DFT results

With DFT-LDA, we obtain for PdGe (palladium monogermanide) in P213 (at 10 GPa) a density of states within about 0.2 eV of the Fermi energy of 0.314 states/eV per atom.
With DFT (PBEsol), we obtain for AlCuPd2 in I4/mmm a ρ0λ averaged over transport directions of 10.53 10⁻¹⁶ Ω m², an in-plane ρλ product of 14.50 10⁻¹⁶ Ω m², a (ρλ)_c of 6.807 10⁻¹⁶ Ω m², a Voigt-Reuss-Hill Poisson ratio ν_VRH of 0.341, an aggregate compressional wave velocity VP of 5.353 km/s and a polycrystalline transverse sound velocity of 2.629 km/s.
Calculations on AlIn3N3P in Cm with PET-OMat-S (machine-learned potential) yield an atomic volume of 16.7 Å^3/atom.
Calculations on AlIrHfMg in F-43m with DFT-LDA yield a theoretical band gap of 0.98 eV.
With MACE-MPA-0 (machine-learned potential), we obtain for AlMo4C2As in P-6m2 a heat of formation of -0.17 eV atom⁻¹.
With r2SCAN meta-GGA, we obtain for VB2 in R-3m (+1.6% uniaxial strain along [0001], other dimensions held) a wavenumber of the lowest-lying optical phonon at the Brillouin zone centre (negative if imaginary) of 273.1 1/cm.
Calculations on Nb4V in C2/m with DFT (PBEsol) yield a theoretical band gap of 0.00 eV.
With DFT-LDA, we obtain for MgTi2C in P63/mmc a density of states within about 0.2 eV of the Fermi energy of 0.796 states/eV per atom.
With HSE06 hybrid DFT, we obtain for La2GeTiO6 in R-3 an atomic volume of 13.4 Å^3/atom.
With BEEF-vdW, we obtain for LaSbAs2O8 in I-4 (remark: doubtful: the cell and its end members may not have kept one structure) an E_mix (ref. LaAsO4 and SbAsO4, both I41/a) of 8.763 meV atom⁻¹.
Calculations on VWSi2 in P-6m2 with BEEF-vdW yield a density of states within about 0.2 eV of the Fermi energy of 0.615 states/eV per atom and an average Fermi velocity of 3.441 10⁵ m/s.
With DFT (PBEsol), we obtain for Zn2KBO3Cl2 in R32 a wavenumber of the lowest-lying optical phonon at the Brillouin zone centre (negative if imaginary) of 44.09 1/cm, a one-third of the trace of the high-frequency dielectric tensor of 2.542, a long-wavelength refractive index n∞ averaged over polarisation directions of 1.594 and a birefringence (ne − no) of -0.006.
With PBEsol on HSE06 bands + spin-orbit coupling, we obtain for GeSiC2 in P-6m2 a μh in the basal plane at 300 K of 91.48 cm²/(V s), a hole mobility along the c axis at 300 K of 13.28 cm²/(V s), a hole mobility parallel to the applied stress at 300 K of 91.48 cm²/(V s) and a 300 K mobility of holes averaged over directions perpendicular to the stress of 52.38 cm²/(V s).
Calculations on InPd3 in Pm-3m with optB86b-vdW (remark: without LO-TO splitting) yield an ω_max(Γ) of 199 1/cm.
With PET-MAD-S 1.6 (machine-learned potential), we obtain for SnAg2SSe2 in Cmc21 (remark: without LO-TO splitting) an ω_max(Γ) of 285 1/cm.
Calculations on InScSe2 in P63/mmc (+1% isotropic strain within the (0001) plane) with DFT (PBEsol) (remark: without LO-TO splitting) yield an ω_max(Γ) of 284 1/cm.
With r2SCAN meta-GGA, we obtain for BiZn4CsAs2 in P4/mmm (+2% [001] uniaxial strain) a lattice constant a of 4.251 Å, a cell parameter along the c axis of 11.38 Å, a theoretical density of 6.082 g/cc, an average nearest-neighbor distance of 2.728 Å, a minimum distance from As to its nearest neighbors of 2.516 Å and a longest As bond length in the first coordination shell of 2.516 Å.
Calculations on BiCa2Ba2Te2Br in I4/mmm with PET-OMat-S (machine-learned potential) (remark: doubtful: the cell and its end members may not have kept one structure) yield an E_mix (ref. Ba4BiTe2Br and Ca4BiTe2Br, both I4/mmm) of 60.82 meV atom⁻¹.
Calculations on ZrBaAsPO8 in Cm (-2.4% isotropic strain within the (001) plane) with r2SCAN meta-GGA yield a lattice constant a of 8.375 Å, a b of 5.333 Å, a cell parameter along the c axis of 8.090 Å, a theoretical density of 4.262 g/cc, an average nearest-neighbor distance of 1.734 Å and a minimum distance from Zr to its nearest neighbors of 2.027 Å.
Calculations on Mo2WNbSi8 in P4/mmm with DFT (PBEsol) yield a theoretical band gap of 0.00 eV.
With r2SCAN meta-GGA, we obtain for BeO in I4/m (+4.5% biaxial strain in the (001) plane, other dimensions held) an average nearest-neighbor distance of 1.646 Å, a minimum distance from O to its nearest neighbors of 1.646 Å and a longest O bond length in the first coordination shell of 1.768 Å.
Calculations on Al2CaSe4 in I422 with PET-OMat-S+D3(BJ) (machine-learned potential) yield an isotropic shear modulus μ (Hill approximation) of 22.71 GPa, a Young's modulus E in the Hill approximation of 56.73 GPa, an elastic constant C11 of 50.54 GPa, an elastic constant C12 of 30.16 GPa, an elastic constant C13 of 18.69 GPa and an elastic constant C33 of 115.0 GPa.
Calculations on SnSi4C in Imm2 (at 12 GPa) with OFR2 yield a density of states within about 0.2 eV of the Fermi energy of 0.216 states/eV per atom.
With DFT (PBEsol), we obtain for Sn2RbCsO3 in C2 (cell parameters taken from CsKSn2O3) (remark: without LO-TO splitting) an ω_max(Γ) of 647 1/cm.
With DFT (PBEsol), we obtain for Si2Se2SO in C2 an atomic volume of 21.9 Å^3/atom.
Calculations on Al3TaTi2 in Pmmm with HSE06 hybrid DFT yield an atomic volume of 16.2 Å^3/atom.
Calculations on MgBa3O4 in Pmmm with optB88-vdW (remark: doubtful) yield a me* of 0.57 mₑ.
In experiments on SrSi2 (P4332), the volume is 23.04 Å³/atom (diffraction). With DFT (PBEsol), we obtain for SrSi2 (strontium disilicide) in P-3m1 an atomic volume of 22.7 Å^3/atom.
In experiments on Ga4SrO7 (C2/c), a = 13.462, b = 9.22, c = 5.708 Å (powder XRD, on the paper's own axes). Calculations on Ga4SrO7 in C2/c (-0.75% [010] uniaxial strain) with r2SCAN meta-GGA yield a lattice constant a of 13.53 Å, a b of 9.145 Å, a cell parameter along the c axis of 5.720 Å, a theoretical density of 4.669 g/cc, an average nearest-neighbor distance of 1.876 Å and a minimum distance from Ga to its nearest neighbors of 1.796 Å.
Calculations on LiCuAl2Se4 in I-4 with DFT (PBEsol) (remark: without LO-TO splitting) yield an ω_max(Γ) of 380 1/cm.
Calculations on KBiF6 (potassium hexafluorobismuthate(V)) in P312 with DFT (PBEsol) yield an isotropic shear modulus μ (Hill approximation) of 3.54 GPa, a Young's modulus E in the Hill approximation of 9.43 GPa, an elastic constant C11 of 10.20 GPa, an elastic constant C12 of 6.56 GPa and an elastic constant C13 of 10.36 GPa.
With DFT (PBEsol), we obtain for CeIrPt in Imma a density of states within about 0.2 eV of the Fermi energy of 1.552 states/eV per atom.